At the HLE16 level, tetragonal AuAlS₂ (#84) shows a theoretical smallest direct gap of 4.592 eV. At the HSE06 level, tetragonal Sc₂Rh₄TlAl (#123) shows a formation energy of -1.09 eV/atom. At the r2SCAN level, La2PdHgSb2O2 (P-4m2) shows a formation energy of -1.89 eV/atom. According to BLYP, cubic MgBe₃Te₄ (#215) has a theoretical band gap of 2.27 eV. At the r2SCAN level, orthorhombic Pd₃Au₃In₂ (#47) shows a volume of 17.1 Å³/atom. At the LDA level, Ta2Nb4FeIr (Pm) shows a density of states within about 0.2 eV of the Fermi level of 0.668 states/eV per atom. According to r2SCAN, monoclinic PtIrGeSi (#6) (biaxial ε_∥ = -1.5%, (010) plane) has a density of states within about 0.2 eV of the Fermi level of 0.138 states/eV per atom, an energy relative to the unstrained cell of 7.759 meV/atom and a mean in-plane stress, positive in tension of -5.464 GPa. According to r2SCAN, tetragonal BaSnZrTiO₆ (#99) ((001) in-plane biaxial strain of -2.25%, no out-of-plane cell relaxation) has a mean distance to the nearest neighbour of 2.060 Å, a shortest distance from Ti to its first shell of neighbours of 1.773 Å and a longest distance from Ti to its first shell of neighbours of 2.159 Å. According to PET-OMAD-S+D3(BJ) (machine-learned potential), cubic Bi₂Ge₂O₇ (#227) (-1.2% strain applied along the [001] axis) has a volume of 11.7 Å³/atom. At the r2SCAN level, MgLa3Ru (Pm-3m) (+0.5% biaxial strain in the (001) plane) shows a density of 5.289 g/cm³, a mean distance to the nearest neighbour of 2.996 Å, a shortest distance from Mg to its first shell of neighbours of 3.913 Å, a longest distance from Mg to its first shell of neighbours of 3.930 Å and a strain normal to the (001) plane of -0.353 %. According to HSE06, HfV5 (Cmmm) has a volume of 14.7 Å³/atom. Experimentally, unstrained Bi2OS2 (tetragonal layered, CeOBiS2 type, P4/nmm) has a band gap of 0.99 eV (powder, diffuse reflectance). According to LDA, Bi2OS2 (P4/nmm) (-1.5% biaxial strain in the (001) plane) has a theoretical smallest direct gap of 0.911 eV.